hafnium silicate (HfSiO4) [Pmc2_1] by DFT-PBEsol (remark: doubtful: it includes the strain energy of another functional's geometry) → ΔEf -3.0 eV atom⁻¹ [experiment: HfSiO4 (I41/amd): formation enthalpy = -2050 kJ/mol (powder, 298 K, drop solution calorimetry)]
ordered In0.75Ga0.25P [P-43m] by DFT-r2SCAN → ΔEf -0.4 eV atom⁻¹
lanthanum monogermanide (LaGe) [Pnma] by r²SCAN+rVV10 (remark: doubtful: it includes the strain energy of another functional's geometry) → ΔEf -1.0 eV atom⁻¹
CaMgAsI [Pmm2] by WC → ΔEf -1.0 eV atom⁻¹
ordered CdI1.5Cl0.5 [R-3m] by PBE+D3(BJ) → ΔEf -0.9 eV atom⁻¹
Zr2GeSiO8 [I-4] by DFT-PBE (remark: doubtful: it includes the strain energy of another functional's geometry) → ΔEf -2.7 eV atom⁻¹
Ca3ZnSe4 [Pm-3m] by DFT-r2SCAN → ΔEf -1.8 eV atom⁻¹
ordered Si0.5Ge0.125Sn0.375 [Cm] by DFT (LDA) (remark: doubtful: it includes the strain energy of another functional's geometry) → ΔEf 0.1 eV atom⁻¹
PtCu [C2] by DFT (LDA) (remark: doubtful: it includes the strain energy of another functional's geometry) → ΔEf -0.1 eV atom⁻¹
ordered Hf0.5Zr0.5O2 [R-3m] by DFT-PBE → ΔEf -3.4 eV atom⁻¹
TaNb2SbO10 [Pm] by DFT-r2SCAN → ΔEf -2.6 eV atom⁻¹
Mg3Hg2ZnTe6 [P3m1] by DFT-PBE → ΔEf -0.5 eV atom⁻¹